First-principles data

According to DFT-r2SCAN, Se substituting for S in rock-salt SrS (space group Fm-3m) (1 in 27) has a cell length a of 6.052 Å, a mean distance between the dopant and its 6 nearest neighbours of 3.074 Å and a change in cell volume per atom of 0.454 %.
At the HSE06@PBE level, triclinic potassium wolframate (space group P-1) shows a calculated widest band gap in the vicinity of the Fermi level of 6.180 eV and a calculated energy gap between occupied and unoccupied states of 6.180 eV.
At the DFT (LDA) level, MgPbSeTe (space group R3m) shows a compression modulus of 56 GPa.
At the DFT-r2SCAN level, orthorhombic Ru₂TiGeO₈ (space group Immm) shows a magnetic moment per atom of 0.33 μB per atom.
At the HSEsol level, tetragonal Fe₂AsI (space group P4mm) shows a magnetic moment per atom of 1.50 μB per atom.
According to DFT-PBEsol, zincblende indium(III) phosphide(1 1 0) (space group F-43m) (16.6 Å thick) has an IP of 5.18 eV. Experiment gives it an ionisation energy of 5.69 eV ((110) face, photothreshold).
At the DFT-PBEsol level, monoclinic ordered Zr₀.₅Ti₀.₅O₂(1 0 0) (space group C2) (4.9 Å thick) shows a calculated bandgap of 3.90 eV. When bulk Zr0.5Ti0.5O2 (alloy, Pbcn) is measured, the band gap is 3.65 eV (diffuse reflectance at room temperature).
According to DFT-PBEsol, monoclinic Cd₆SeTe₅ (space group Cm) has a cell length a of 23.54 Å, a b of 4.548 Å, a c of 7.438 Å, a D_calc of 5.802 g cm⁻³, an average nearest-neighbor distance ⟨dNN⟩ of 2.754 Å and an interaxial angle β in the conventional cell of 90.03 degrees.
At the DFT-PBEsol level, tetragonal aluminium antimonide (space group I-4m2) (biaxially strained by +1.6% in the (001) plane) shows a cell length a of 4.425 Å and a c of 6.055 Å.
According to DFT-PBEsol, rhombohedral indium sesquioxide(0001) (4.9 Å thick) has an EA of 4.41 eV. When In2O3 (Ia-3) is measured, the electron affinity is 4.45 eV.
At the AM05 level, a neutral In vacancy (site 1 of 3) in In3GaO6 (space group R3) (40-atom cell) shows a total magnetization of the cell of 2.999 μB and a maximum local spin moment of 0.381 μB.
According to DFT-PBEsol, a neutral missing Be atom (v(Be)) in tetragonal beryllium sulphate (periodic cell with 30 atoms) has a total magnetization of the cell of 2 μB and a maximum local spin moment of 0.327 μB.
At the DFT-PBE level, hexagonal aluminium diboride(10-11) (space group P6/mmm) (12.2 Å thick) shows a DOS within ~0.2 eV of EF of 0.109 states/eV per atom.
According to DFT-PBEsol, orthorhombic PtCo(0 0 1) (space group Pmma) (4.6 Å thick) has an average nearest-neighbor distance ⟨dNN⟩ of 2.553 Å, a geometric slab thickness excluding atomic radii of 2.720 Å and a shortest interatomic distance of 2.553 Å.
At the revPBE level, a P dopant on an As site (P(As)) in tetragonal Cu₂As (space group P4/nmm) (doped with 12.5% phosphorus) shows a DOS within ~0.4 eV of EF of 0.295 states/eV per atom.
According to PBE+D3(BJ), a Zr dopant on a Ti site (Zr(Ti)) in β-titanium(III) chloride (doped with 25% zirconium) has a cell length a of 6.224 Å, a c of 5.750 Å, a mean distance between the dopant and its 6 nearest neighbours of 2.504 Å and a change in cell volume per atom of 3.362 %.
According to PET-OMat-S (machine-learned potential), orthorhombic ZnPtCa₂ (space group Amm2) (remark: without LO-TO splitting) has a highest Γ-point phonon frequency of 202 cm-1.
At the PET-OMAD-S (machine-learned potential) level, cubic ordered HgTe₀.₂₅Se₀.₇₅ (space group P-43m) shows a polycrystalline transverse sound velocity of 1.312 km/s and a ΘD (elastic) of 141.3 K.
At the CHGNet 0.3.0 (machine-learned potential) level, hexagonal ordered NiSe₀.₅S₀.₅ (space group P-6m2) shows a volume of 14.3 A^3/atom.
At the DFT-PBEsol level, a Ga dopant on a Cd site (Ga(Cd)) in rhombohedral ordered Mg₀.₅Cd₀.₅S (space group R-3m) (1 out of 7) shows a substitutional energy of 0.59 eV.
At the DFT-PBE level, rhombohedral TaCu₃SeS₃ (space group R3m) shows a formation energy per atom of -0.60 eV per atom.
According to MACE-MPA-0+D3(BJ) (machine-learned potential), a Ge dopant on a Sn site (Ge(Sn)) (next to 3 S and 3 Se) in trigonal ordered SnS₁.₅Se₀.₅ (space group P3m1) (1 out of 8) has a substitutional energy of 0.78 eV.
At the SCAN level, trigonal tellurium(0001) (11.9 Å thick) shows an EA of 5.48 eV. When Te (P3121) is measured, the electron affinity is 4.6 eV.
At the SevenNet-0+D3(BJ) (machine-learned potential) level, orthorhombic TiHfPbSrO₆ (space group Pmmm) shows a maximum zone-centre phonon frequency ω_max of the modelled cell of 807.3 cm-1.